When MoCo2Ag in P4/mmm is calculated with DFT-LDA, the density of states N(E) averaged over approximately E_F ± 0.2 eV is 1.269 states/eV per atom and the average electron speed at the Fermi level is 2.336 10⁵ m/s. We ran DFT (PBEsol) on D022 TiAl3 in I4/mmm (+0.8% uniaxial strain along [001]) and found that its density of states N(E) averaged over approximately E_F ± 0.2 eV is 0.420 states/eV per atom, its average electron speed at the Fermi level is 4.747 10⁵ m/s, its directionally averaged bare plasma frequency is 4.285 eV, its basal-plane Drude plasma energy ħω_p is 4.431 eV, its c-axis Drude plasma frequency is 3.979 eV and its direction-averaged ρλ is 14.37 10⁻¹⁶ Ω m². When trigonal SrZn2Sb2 in P-3m1 is calculated with DFT (PBEsol) (remark: doubtful), the density of states N(E) averaged over approximately E_F ± 0.2 eV is 0.041 states/eV per atom. When CsCl-type RhIn in Pm-3m is calculated with DFT (PBEsol), the density of states N(E) averaged over approximately E_F ± 0.2 eV is 0.552 states/eV per atom and the average electron speed at the Fermi level is 3.850 10⁵ m/s. We ran PW91 on fcc gold (biaxial ε_∥ = -2%, (001) plane) and found that its density of states N(E) averaged over approximately E_F ± 0.2 eV is 0.290 states/eV per atom, its average electron speed at the Fermi level is 13.37 10⁵ m/s, its directionally averaged bare plasma frequency is 8.805 eV, its basal-plane Drude plasma energy ħω_p is 8.803 eV, its c-axis Drude plasma frequency is 8.809 eV and its direction-averaged ρλ is 8.608 10⁻¹⁶ Ω m². When unstrained Au (Fm-3m) is measured, the plasma energy is 8.6 eV (Drude model), the plasma energy is 9 eV (approximate, Drude plasma energy) and the plasma energy is 8.83 eV (optical constants). When ZrVB2 in P4/mmm (on the lattice of ZrVC2) is calculated with DFT-LDA, the density of states N(E) averaged over approximately E_F ± 0.2 eV is 0.334 states/eV per atom and the average electron speed at the Fermi level is 6.703 10⁵ m/s. We ran r2SCAN meta-GGA on CsCl-type RuSi in Pm-3m and found that its density of states N(E) averaged over approximately E_F ± 0.2 eV is 0.101 states/eV per atom. When tetragonal HfTi2C3 in I4/mmm is calculated with DFT (PBEsol), the density of states N(E) averaged over approximately E_F ± 0.2 eV is 0.140 states/eV per atom, the isotropic shear modulus μ (Hill approximation) is 184.0 GPa, the VRH Young's modulus is 444.7 GPa, the elastic stiffness c11 is 496.4 GPa, the elastic stiffness c12 is 150.4 GPa and the elastic stiffness c13 is 112.2 GPa. We ran WC on IrCu in Pmmn and found that its density of states N(E) averaged over approximately E_F ± 0.2 eV is 1.041 states/eV per atom and its average electron speed at the Fermi level is 2.839 10⁵ m/s. When tetragonal HfRuNiSi2 in I-4m2 is calculated with DFT (PBE), the density of states N(E) averaged over approximately E_F ± 0.2 eV is 0.465 states/eV per atom. We ran MS2 on antiperovskite Sc3SnC and found that its density of states N(E) averaged over approximately E_F ± 0.2 eV is 0.487 states/eV per atom. We ran PW91 on Hf2Ge in I4/mcm (+1.5% biaxial strain in the (001) plane) and found that its density of states N(E) averaged over approximately E_F ± 0.2 eV is 0.400 states/eV per atom. We ran DFT (PBEsol) on ZrPd2Si2 in I4/mmm and found that its density of states N(E) averaged over approximately E_F ± 0.2 eV is 0.534 states/eV per atom, its isotropic shear modulus μ (Hill approximation) is 61.43 GPa, its VRH Young's modulus is 165.2 GPa, its elastic stiffness c11 is 223.4 GPa, its elastic stiffness c12 is 136.6 GPa and its elastic stiffness c13 is 150.5 GPa. When C15 CaNi2 in Fd-3m is calculated with r2SCAN meta-GGA, the density of states N(E) averaged over approximately E_F ± 0.2 eV is 0.879 states/eV per atom. When rock-salt tin arsenide is calculated with DFT (PBEsol), the density of states N(E) averaged over approximately E_F ± 0.2 eV is 0.311 states/eV per atom, the average electron speed at the Fermi level is 15.12 10⁵ m/s, the directionally averaged bare plasma frequency is 8.870 eV and the direction-averaged ρλ is 9.389 10⁻¹⁶ Ω m². We ran WC on hexagonal LiGaAl in P6_3/mmc and found that its density of states N(E) averaged over approximately E_F ± 0.2 eV is 0.309 states/eV per atom. We ran DFT-LDA on rhombohedral NiAl3 (nickel trialuminide) in R-3m and found that its density of states N(E) averaged over approximately E_F ± 0.2 eV is 0.311 states/eV per atom and its average electron speed at the Fermi level is 6.798 10⁵ m/s. We ran rSCAN on face-centered cubic aluminum (under 12 GPa pressure) and found that its density of states N(E) averaged over approximately E_F ± 0.2 eV is 0.316 states/eV per atom and its average electron speed at the Fermi level is 15.58 10⁵ m/s. We ran optB86b-vdW on barium-I (under uniaxial strain of -2.4% in the [111] direction) and found that its density of states N(E) averaged over approximately E_F ± 0.2 eV is 1.226 states/eV per atom, its average electron speed at the Fermi level is 4.046 10⁵ m/s, its total energy per atom referenced to zero strain is 2.884 meV/atom and its applied uniaxial stress (σ > 0 for tension) is -0.615 GPa. When delta-hafnium nitride is calculated with DFT (PBEsol), the density of states N(E) averaged over approximately E_F ± 0.2 eV is 0.301 states/eV per atom, the average electron speed at the Fermi level is 11.02 10⁵ m/s, the directionally averaged bare plasma frequency is 9.298 eV and the direction-averaged ρλ is 6.530 10⁻¹⁶ Ω m². As measured, HfN (Fm-3m) has a plasma energy of 8.01 eV (film, 295 K, Drude-Lorentz fit to published optical spectra). When tetragonal BaMg2Si2 in I4/mmm is calculated with DFT (PBEsol), the density of states N(E) averaged over approximately E_F ± 0.2 eV is 0.305 states/eV per atom, the isotropic shear modulus μ (Hill approximation) is 41.01 GPa, the VRH Young's modulus is 97.93 GPa, the elastic stiffness c11 is 107.6 GPa, the elastic stiffness c12 is 22.09 GPa and the elastic stiffness c13 is 34.94 GPa. When Ti2CSn MAX phase (under uniaxial strain of -2% in the [0001] direction) is calculated with DFT (PBEsol), the density of states N(E) averaged over approximately E_F ± 0.2 eV is 0.436 states/eV per atom, the total energy per atom referenced to zero strain is 4.678 meV/atom and the applied uniaxial stress (σ > 0 for tension) is -5.138 GPa. When RuCu2Al in F-43m is calculated with DFT-LDA (remark: doubtful), the density of states N(E) averaged over approximately E_F ± 0.2 eV is 0.362 states/eV per atom. When hcp silver in P6_3/mmc is calculated with PBE+rVV10L, the density of states N(E) averaged over approximately E_F ± 0.2 eV is 0.282 states/eV per atom, the average electron speed at the Fermi level is 13.44 10⁵ m/s, the directionally averaged bare plasma frequency is 8.991 eV, the basal-plane Drude plasma energy ħω_p is 9.012 eV, the c-axis Drude plasma frequency is 8.948 eV and the direction-averaged ρλ is 8.465 10⁻¹⁶ Ω m². Experiment gives Ag (Fm-3m) a plasma energy of 9 eV and a plasma energy of 9.01 eV. Experiment gives Ag (phase not stated) a plasma energy of 9.01 eV (Drude fit to measurements, epsilon infinity taken as 1).